First-principles data

When the (001) surface of IrSi in P213 (4.7 Å film) is calculated with r2SCAN, the conduction band minimum below the vacuum level is 4.74 eV. We ran LDA on a sheet of α-germanium monoselenide in Pnma (3 layers) and found that its conduction band minimum below the vacuum level is 3.93 eV. In experiments on GeSe (Pnma), the electron affinity is 4.27 eV (ionisation energy less the band gap). When a sheet of PbHgTe2 in R3m (1 layer) is calculated with r2SCAN+D3(BJ), the conduction band minimum below the vacuum level is 4.68 eV. When a sheet of tetragonal stannous oxide (4 layers) is calculated with optB88-vdW, the conduction band minimum below the vacuum level is 3.86 eV. In the lab, SnO (P4/nmm) shows an electron affinity of 3.8 eV (printed film about 4 nm thick, UPS). We ran r2SCAN on the (11-20) surface of GaAlNP in P3m1 (3.5 Å film) and found that its conduction band minimum below the vacuum level is 2.99 eV. When the (100) surface of Sr2HfTiO6 in I4/m (8.4 Å film) is calculated with PBEsol, the conduction band minimum below the vacuum level is 3.19 eV. We ran PBEsol on the (10-10) surface of 4H-silicon carbide (5.3 Å film, hydrogen-capped) and found that its conduction band minimum below the vacuum level is 2.05 eV. We ran r2SCAN on the (110) surface of SiO2 in I-4 (12.5 Å film) and found that its conduction band minimum below the vacuum level is 4.16 eV. Experiment gives SiO2 (amorphous) an electron affinity of 0.9 eV (300 K, approximate). When the (100) surface of InAl2SbAs2 in Imm2 (4.2 Å film) is calculated with HSE06, the conduction band minimum below the vacuum level is 3.38 eV. We ran LDA on a sheet of I-copper tungsten sulfide (4 layers) and found that its conduction band minimum below the vacuum level is 4.44 eV. We ran HSEsol on the (11-20) surface of ordered Hg0.5Zn0.5Te in R3m (6.7 Å film) and found that its conduction band minimum below the vacuum level is 3.79 eV. When the (11-20) surface of O3-type sodium chromium disulfide in R-3m (7.1 Å film) is calculated with HSEsol, the conduction band minimum below the vacuum level is 3.82 eV. We ran rev-vdW-DF2 on a sheet of ordered MoS1.5Se0.5 in P2_1/m (2 layers) and found that its conduction band minimum below the vacuum level is 4.16 eV. We ran r2SCAN on the (10-10) surface of wurtzite cadmium(II) oxide in P6_3mc (6.3 Å film) and found that its conduction band minimum below the vacuum level is 5.16 eV. When a (11-20) film of sodium yttrium fluoride (about 8 Å thick ({110} on the underlying cubic axes)) is calculated with HSEsol, the conduction band minimum below the vacuum level is 1.07 eV. When the (010) surface of CdSb in Pbca (4.1 Å film) is calculated with PBE+D3(BJ), the conduction band minimum below the vacuum level is 3.28 eV.